Calculations on BiSbSe₃ in C2, no. 5 with DFT-PBEsol yield a theoretical density of 7.001 g cm⁻³, an average distance from each atom to its closest neighbor of 2.711 Å, an a-axis lattice constant of 10.38 Å, a unit-cell edge length b of 7.547 Å, a c of 7.202 Å and an angle β between the conventional lattice vectors a and c of 107.3 deg.
Calculations on GeSi3O8 in P321 (-1% biaxial strain in the (0001) plane) with rigid-ion Morse (force field) yield a V/N of 17.4 Å3/atom.
Calculations on InAlN2 in R3m with DFT-PBE yield an isotropic shear modulus μ (Hill approximation) of 74.54 GPa, a modulus of elasticity (Hill average) of 191.9 GPa, a C11 of 263.9 GPa, a C12 of 92.72 GPa and a C13 of 78.80 GPa.
With DFT-PBE, we obtain for Co₂ZrSi₆ in P3̄m1, no. 164 ((112̄0) in-plane biaxial strain of +2%) an a-axis lattice constant of 3.728 Å, a c of 11.47 Å, a theoretical density of 4.630 g cm⁻³, an average distance from each atom to its closest neighbor of 2.363 Å, a minimum first-shell distance around Zr of 2.776 Å and a longest center-to-vertex distance in the Zr coordination polyhedron of 3.093 Å.
Calculations on TiReSe₄ in P6̄m2, no. 187 (1 GPa) with PBE+D3(BJ) yield a V/N of 19.9 Å3/atom.
Calculations on BeAu₂ in I4/mmm, no. 139 with DFT-PBE yield a density of states within about 0.2 eV of the Fermi energy of 0.245 states/eV per atom and an average band velocity magnitude at EF of 11.08 10⁵ m/s.
Calculations on a two-dimensional crystal of Hf₂Te₂P with DFT (LDA) yield a density of states within about 0.2 eV of the Fermi energy of 0.336 states/eV per atom.
Calculations on Td-tungsten telluride with PBE+D3(BJ) yield an a-axis lattice constant of 3.483 Å, a unit-cell edge length b of 6.264 Å, a c of 13.62 Å, a theoretical density of 9.810 g cm⁻³, an average distance from each atom to its closest neighbor of 2.747 Å and a minimum first-shell distance around W of 2.713 Å. Measurements on it find a = 3.496, b = 6.282, c = 14.073 Å (orthorhombic Td, earlier experimental lattice parameter, on the paper's own axes) and a density of 9.44 g/cm³ (orthorhombic).
With DFT (LDA), we obtain for WMo3N4 in P-6m2 a formation energy from the elements of -0.81 eV atom⁻¹.
Calculations on ordered K₀.₅Li₀.₅TaO₃ in R3m, no. 160 with DFT-PBE yield a lowest q = 0 optical phonon frequency ν_opt (minus sign if imaginary) of -236.2 cm⁻¹.
With DFT-PBE, we obtain for TaSn₂Se₆ in P3̄m1, no. 164 (using the VSn₂Se₆ cell parameters) a density of states within about 0.2 eV of the Fermi energy of 0.261 states/eV per atom.
Calculations on Ge₂Si₄C in Cm, no. 8 ((010) in-plane biaxial strain of -1%) with DFT (LDA) yield a longest center-to-vertex distance in the Ge coordination polyhedron of 2.394 Å and a (010) out-of-plane strain of 0.560 %.